First-principles data

We ran DFT (PBEsol) on La3Cu2Cd4 [C2/m, No. 12] and found that its volume is 23.5 Å³ per atom. When NbCu3Al [Cmcm, No. 63] is calculated with DFT (PBEsol), the volume is 13.3 Å³ per atom. When Mg2SnHgSe4 [C2/m, No. 12] is calculated with WC, the volume is 23.0 Å³ per atom. When ordered TiP0.5Sb0.5 [P6_3/mmc, No. 194] ([11-20] axis strained uniaxially by +1%) is calculated with LAK, the volume is 18.6 Å³ per atom. We ran PET-OMAD-S (machine-learned potential) on K4LiCuAsSb [Cm, No. 8] and found that its volume is 30.5 Å³ per atom. We ran DFT (PBEsol) on ordered CdGeP0.5As0.5Bi [P1, No. 1] and found that its volume is 28.2 Å³ per atom. When Mg3GaSn4 [Pmmm, No. 47] (biaxially strained by -1% in the (001) plane) is calculated with SevenNet-l3i5 (machine-learned potential), the volume is 24.2 Å³ per atom. When BaMn2Al2 [I4/mmm, No. 139] is calculated with hybrid DFT (HSE06), the volume is 25.3 Å³ per atom. When Zr3Rh2Ga4 [P-6, No. 174] (pressure: 8 GPa) is calculated with DFT (r2SCAN), the volume is 16.4 Å³ per atom. We ran DFT (PBEsol) on CoCuIn [I4mm, No. 107] (pressure: 8 GPa) and found that its volume is 13.0 Å³ per atom. We ran DFT (r2SCAN) on YV2Ru3 [P4/mmm, No. 123] (pressure: 3 GPa) and found that its volume is 15.3 Å³ per atom. When SmNiSi [I4_1md, No. 109] is calculated with MACE-MPA-0 (machine-learned potential), the volume is 19.1 Å³ per atom. When Y2S2Se [C2] is calculated with DFT (PBEsol), the volume is 26.4 Å³ per atom. We ran DFT (r2SCAN) on PbB2ZrO6 [R-3, No. 148] and found that its volume is 12.4 Å³ per atom. We ran PET-MAD-S 1.6+D3(BJ) (machine-learned potential) on BNH2 [P43212] (at 1.5 GPa) and found that its volume is 8.4 Å³ per atom. Experimentally, BNH2 (P43212) at ambient pressure has a volume of 10.14 Å³/atom (diffraction). When Pb4GeSi7 [P3m1] is calculated with PET-OMat-S (machine-learned potential), the volume is 26.5 Å³ per atom. We ran SevenNet-l3i5 (machine-learned potential) on TiMo7 [Cmmm, No. 65] and found that its volume is 16.0 Å³ per atom. We ran DFT (r2SCAN) on La3Cu4Sn4 [I-43m] and found that its volume is 23.4 Å³ per atom. We ran r²SCAN+rVV10 on MgCN2 [R-3m] and found that its volume is 10.7 Å³ per atom. When Zr2W2N3 [C2/m, No. 12] ([100] axis strained uniaxially by +0.8%) is calculated with HISS, the volume is 12.2 Å³ per atom. We ran DFT (PBEsol) on TiPtNiMg [F-43m, No. 216] and found that its volume is 14.3 Å³ per atom. We ran hybrid DFT (HSE06) on LuMn2Sn2 [I4/mmm, No. 139] (remark: not the ground state) and found that its volume is 23.0 Å³ per atom. When GeSi3C3Sn [P3m1, No. 156] ([0001] axis strained uniaxially by -3%) is calculated with PET-MAD-S 1.6 (machine-learned potential), the volume is 13.8 Å³ per atom. We ran DFT (r2SCAN) on HfNb3O8 [R-3m, No. 166] (biaxially strained by +2% in the (0001) plane) and found that its volume is 10.5 Å³ per atom.